Simulation summary

According to HSE, Zn₃CoS₄ (P4̄3m) has a calculated minimum direct band gap of 3.18 eV. According to r²SCAN+rVV10, LaAsSe (Pnma) has a D_calc of 6.30 g/cm³, an energy above the convex hull of competing phases of -77 meV/atom and a cohesive energy of 5.14 eV atom⁻¹. At the r²SCAN level, CaDy₁₆HfSe₈S₁₉ (Cm) shows a formation enthalpy of -2.3 eV atom⁻¹. At the r²SCAN level, Y₂NBr₂ (P3̄m1) shows a K_0 of 32 GPa. According to Boltzmann equation in r²SCAN, HgZn₂Sb₃ (P2₁/c) (remark: without scattering by electrons) has a κ_L,max/κ_L,min at 300 K (r2SCAN, BTE) of 1.99, a κ_lat along the lowest-conductivity axis (T = 300 K, BTE, r²SCAN) of 0.52 W/m·K and an average κ_L at 300 K (BTE, r2SCAN) of 0.73 W/m·K. At the r²SCAN level, Li₃SnGe₂ (Cmmm) shows a median-to-maximum ratio of the plasma frequencies along the three principal axes of 1, an integrated solar absorptance A_sol of an optically flat surface of 14 %, a visible light transmittance of a film 10 nm thick of 33 %, a plasmonic quality factor −ε_1/ε_2 at 633 nm of 3.13, an optical reflectance for 633 nm light of 90 % and a difference in %R between polarizations (λ = 633 nm) of 2 points. According to HSE, MoGeAs (Cm) has a net magnetic moment μ of 0.0 μ_B/atom. According to HSE, Ca₃Ta₂Nb₄O₁₂ (Pmm2) (temperature: 300) has a largest principal value of the lattice thermal conductivity tensor at 300 K (HSE06, phonon BTE) of 30.13 W/m·K, an isotropic average of κ_l at 300 K in the absence of isotopic disorder (HSE06 Boltzmann transport calculation) of 21.99 W/m·K, a proportion of heat-carrying phonon scattering due to 4-phonon interactions at 300 K (Peierls-Boltzmann equation, HSE06 hybrid functional) of 3.2 %, a MFP below which phonons contribute 50% of κ_lat at 300 K (HSE06, BTE) of 75.4 nm, a lattice contribution to the a-axis thermal conductivity at 300 K (HSE06 + BTE) of 27.42 W/m·K and a b-axis lattice thermal conductivity at 300 K (HSE06, phonon BTE) of 6.86 W/m·K. According to r²SCAN+rVV10, Bi5Pd2Ge3Sb5O30 (P312) has a D_calc of 7.40 g/cm³, an energy above the convex hull of competing phases of 15 meV/atom and a cohesive energy of 4.46 eV atom⁻¹. At the HSE level, PSe (P2₁/c) shows a calculated minimum direct band gap of 2.97 eV. At the r²SCAN level, In₃SnO₆ (R3̄) shows a lowest Γ-point optical vibrational wavenumber of 89 cm-1 and an ω_max(Γ) without LO-TO splitting of 582 cm-1. According to HSE06 with spin-orbit coupling, Sr3CaHf4O12 (Pm) has a proportion of conduction band edge spin polarization along one axis, HSE06 hybrid functional of 58 %, a CBM spin splitting (HSE06) of 2 meV, a conduction-band split-off energy (HSE06) of 0.217 eV, a HSE06+SOC band gap of 5.81 eV, a single-axis spin fraction at the valence band edge in HSE06 of 99 % and a valence-band-edge spin splitting calculated with HSE06 of 3 meV. According to r²SCAN+U, molybdenum pentoxide (C2/c) has a K_0 of 127 GPa. According to r²SCAN, Cu₂SiSe₂S (Cmc2₁) has a net magnetic moment μ of 0.0 μ_B/atom. Experimentally, Cs4SnO4 (P21/c) has a volume of 25.88 Å³/atom (diffraction). According to r²SCAN, Cs4SnO4 (P21/c) has a volume of 26 Å^3/atom. At the r²SCAN level, Co2NiPt (Cmcm) shows a D_calc of 12.86 g/cm³, an energy above the convex hull of competing phases of -9 meV/atom, a cohesive energy of 5.06 eV atom⁻¹ and a N(E_F) of 0.61 per eV per atom. At the r²SCAN level, Pt₄SeS₃ (I4̄2m) shows a net magnetic moment μ of 0.0 μ_B/atom. According to r²SCAN+rVV10, Cs2Zn3SiTe6 (C2/c) has a D_calc of 4.97 g/cm³ and a cohesive energy of 2.90 eV atom⁻¹. According to r²SCAN+U, Ni₂Cr₂Ge₂O₉ (P3̄c1) has a D_calc of 5.84 g/cm³. According to r²SCAN, ZnGaAsS (R3m) has a formation enthalpy of -0.7 eV atom⁻¹. According to r²SCAN, lithium niobite (LiNbO₂) (temperature: 300) has a r2SCAN-BTE phonon thermal conductivity at 300 K, maximised over all directions of 27.58 W/m·K, an average lattice thermal conductivity κ_L at 300 K without isotope scattering (Boltzmann transport equation, r2SCAN) of 20.42 W/m·K, a 4-phonon to total scattering rate ratio for heat-carrying modes (phonon BTE, r2SCAN, 300 K) of 16.0 %, a phonon mean-free-path at a normalised accumulated thermal conductivity of 0.5 at 300 K (Peierls–Boltzmann equation, r²SCAN) of 22.2 nm, a r2SCAN-BTE κ_l ∥ a at 300 K of 27.58 W/m·K and a BTE-calculated b-direction phonon thermal conductivity κ_ph at 300 K in r2SCAN of 27.58 W/m·K. According to r²SCAN, the (210) surface of LaPrFeN2 (Pnma) has a surface energy of 1.0 J/m². At the r²SCAN level, Mg₂NiO₃ (P3̄m1) shows a modulus of rigidity of 124 GPa and a Young's modulus E of 302 GPa. According to r²SCAN, Co₂H (P3̄m1) has a K_0 of 221 GPa.